DFT results

RhCoAs (#62) | DFT-r2SCAN | magnetization M: 0.27 μB per atom
Eu2STe (#123) | DFT-PBE | magnetization M: 3.49 μB per atom
inverse Heusler Mn2CoGe (#216), ε_[001] = -0.5%, uniaxial | SCAN (remark: doubtful) | magnetization M: 0.75 μB per atom [observed: unstrained Mn2CoGe (F-43m): saturation moment per atom = 0.7475 μB (polycrystal, 5 K, SQUID)]
Mn3Fe3Ge2 (R-3m) | DFT-PBEsol (remark: doubtful) | magnetization M: 0.64 μB per atom
CaMgV2P4 (#123) | WC | magnetization M: 0.23 μB per atom
CrS2 (Fd-3m), started as R-3m | DFT-PBEsol | magnetization M: 0.68 μB per atom
Ni3Cu (Cmmm) | WC | magnetization M: 0.35 μB per atom
Mn6Pt5Cu (#47), -2.4% (010) biaxial strain | DFT-PBEsol | magnetization M: 2.10 μB per atom